According to PBEsol, rocksalt InP (under uniaxial strain of +0.8% in the [110] direction) has a density of states within about 0.2 eV of the Fermi level of 0.527 states/eV per atom, a mean Fermi velocity of 7.514 10⁵ m/s, an energy relative to the unstrained cell of 0.411 meV/atom and a uniaxial stress, positive in tension of 0.788 GPa. At the vdW-DF2 level, As3N5 [C2/c, no. 15] shows a calculated band gap of 1.0 eV. At the HSE06 level, the Fr-Cu-Ag-Bi compound Fr3CuAg2Bi2 [C2/m, no. 12] (C2/m chemical order, 67% hetero-pairs) shows a calculated band gap of 1.5 eV. At the r²SCAN level, the molybdenum silicide Mo2Si [P-31m, no. 162] (+1.5% (0001) biaxial strain) shows a lattice constant a of 5.952 Å, a lattice constant c of 5.232 Å, a density of 6.828 g/cm³, a mean distance to the nearest neighbour of 2.408 Å, a shortest distance from Si to its first shell of neighbours of 2.467 Å and a longest distance from Si to its first shell of neighbours of 2.504 Å. At the PET-OMat-S (machine-learned potential) level, CN4Nb5 [R-3m, no. 166] shows a volume of 11 Å³/atom. At the r2SCAN+D3(BJ) level, the copper tin oxide CuSn2O3 [P4mm, no. 99] (under uniaxial strain of -1.5% in the [110] direction) shows a mean transverse strain of 0.420 %. According to PBEsol, Ru3RhCo6 [P3m1] (remark: doubtful) has a formation energy of 0.1 eV/atom. At the PBEsol level, Cu4GeHg2S4Se4Si [P1, no. 1] (pressure: 4 GPa) shows a volume of 20 Å³/atom. According to DD-PBE0, Br6C6 [P2_1/c, no. 14] has a calculated band gap of 4.4 eV. At the PBEsol level, AgBi2F8 [C2/m] shows a lowest optical phonon at the zone centre (negative if imaginary) of 67.80 cm⁻¹. According to HISS, the vanadium lead oxide VPbO2 [R-3m, no. 166] has a density of states within about 0.2 eV of the Fermi level of 0.080 states/eV per atom, a spin polarisation near the Fermi level of 3.13 % and a largest spin moment on one atom of 1.714 μB. According to r²SCAN, the molybdenum aluminum nitride Mo2AlN [P6_3/mmc, no. 194] (-1% (11-20) biaxial strain) has a strain normal to the (11-20) plane of 1.471 %. At the r2SCAN+D3(BJ) level, C4H9NO2Se [P-1, no. 2] (remark: doubtful) shows a mean electron effective mass of 2.10 m_e. At the MACE-MPA-0 (machine-learned potential) level, the Mn-Co-In compound Mn3CoIn4 [P4/mmm, no. 123] shows an elastic constant C44 of 55.42 GPa, a Poisson's ratio (Hill average) of 0.305, a longitudinal speed of sound in a polycrystal of 3.870 km/s, a transverse speed of sound in a polycrystal of 2.049 km/s and an elastic Debye temperature of 264.3 K. At the LDA level, C7H7IN2S [P-1] (at 2 GPa) shows a mean electron effective mass of 2.72 m_e. According to HISS, C6N6O3 [P2_1, no. 4] (pressure: 4 GPa) has a mean electron effective mass of 1.89 m_e. According to TM, BaNiO6SrV [F-43m, no. 216] has a density of states within about 0.2 eV of the Fermi level of 0.143 states/eV per atom, a spin polarisation near the Fermi level of 97.75 % and a largest spin moment on one atom of 0.969 μB. At the r²SCAN level, ordered W0.25Mo0.75 [P2/m, no. 10] (under uniaxial strain of +1.5% in the [001] direction) shows a lattice constant a of 2.727 Å, a lattice constant b of 4.444 Å, a lattice constant c of 5.316 Å, a density of 12.34 g/cm³, a mean distance to the nearest neighbour of 2.727 Å and a shortest distance from Mo to its first shell of neighbours of 2.727 Å. At the PBEsol level, the strontium copper ruthenium oxide Sr3CuRuO6 [C2/c, no. 15] shows a density of states within about 0.4 eV of the Fermi level of 0.401 states/eV per atom and a spin polarisation near the Fermi level of -20.00 %. At the r²SCAN level, the lanthanum iridium niobium oxide LaIrNbO6 [P-31c, no. 163] shows a density of 6.899 g/cm³, a mean distance to the nearest neighbour of 2.049 Å, a lattice constant a of 5.255 Å, a lattice constant c of 10.47 Å and a mean distance from the Nb site to its 6 nearest neighbours of 1.997 Å. According to MACE-MPA-0 (machine-learned potential), the Fe-Ni compound Fe5Ni7 [Cmmm, no. 65] (remark: without LO-TO splitting) has a highest zone-center phonon frequency of 244 cm-1. At the AM05 level, W2O5 [C2/c] (-2% biaxial strain in the (001) plane) shows a calculated band gap of 0.0 eV. According to r²SCAN, the Ti-Pd-Ni compound TiPdNi4 [F-43m, no. 216] (under uniaxial strain of +1.2% in the [001] direction) has a density of states within about 0.2 eV of the Fermi level of 0.964 states/eV per atom, an energy relative to the unstrained cell of 1.203 meV/atom and a uniaxial stress, positive in tension of 2.839 GPa. According to optB88-vdW, WB2 [R-3m] has a calculated band gap of 0.0 eV. Experiment gives WB2 (P63/mmc) a band gap of 0 eV (metallic, no gap).